First-principles data

Compound; Space group; Case; Theory; Remark; Result; measured
wollastonite-1A (CaO3Si); -; -; G0W0 with the Bethe-Salpeter equation (from r2SCAN); estimated for the indirect exciton, with the direct one at 7.30 eV; calculated optical energy gap from BSE on top of G0W0 7.13 eV; -
MgFePt6; P4/mmm; u: 5.6, double counting: fixed, bands: pbesol, kelvin: 600; PBEsol+DMFT at 600 K with U = 5.6 eV and a fixed double counting; -; DMFT magnetic-ion character of the band-edge states (lesser of the two edge values, 0 if there is no gap or a broad band defines it) 0.00 %; -
barium tantalum oxide BaTaO3; Pm-3m; -; r2SCAN meta-GGA; -; formation energy per atom -3.14 eV atom⁻¹; -
Bi2ClLaO4; P21/c; -; HSE06 hybrid DFT; -; "calculated E_g^dir 3.46 eV; calculated E_g^SOC 3.22 eV"; band gap 2.79 eV (powder, optical absorption edge)
hafnium titanium carbide Hf2TiC3; Immm; -; r2SCAN meta-GGA; -; formation energy per atom -1.00 eV atom⁻¹; -
C5A3 (Al6Ca5O14); -; -; r2SCAN meta-GGA; -; bulk modulus K 112 GPa; -
TaVC; P3m1; -; r2SCAN meta-GGA; -; "shear modulus μ 125 GPa; Young's modulus (Y) 322 GPa"; -
Ni3Cu13 intermetallic; Amm2; -; r2SCAN meta-GGA; -; formation energy per atom 0.03 eV atom⁻¹; -